Simulation summary

With SCAN, we obtain for In₂GaAlSe₆ in Cm a calculated smallest direct gap of 1.212 eV.
Calculations on Be₅Sc in P6/mmm (ε_biax = -1.5% in the (0001) plane) with TPSS yield a density of states within about 0.2 eV of the Fermi level of 0.279 states/eV per atom.
Calculations on Sn2GeSiO8 in P-4m2 with PET-OMat-S (machine-learned potential) (remark: without LO-TO splitting) yield a highest zone-center phonon of 1076 cm-1.
With PBE, we obtain for M'-type YTaO₄ (ε_[100] = +1.6%, uniaxial) a lattice constant a of 5.230 Å, a lattice constant b of 5.504 Å, a lattice constant c of 5.317 Å, a density of 7.295 g/cm³, a mean distance to the nearest neighbour of 1.996 Å and a shortest distance from O to its first shell of neighbours of 1.890 Å. In experiments on YTaO4 (M' monoclinic, P2/c), the density is 7.55 g/cm³ (lightly doped phosphor). In experiments on YTaO4 (P2/c), a = 5.109, c = 5.296 Å (powder, synchrotron X-ray diffraction, on the paper's own axes).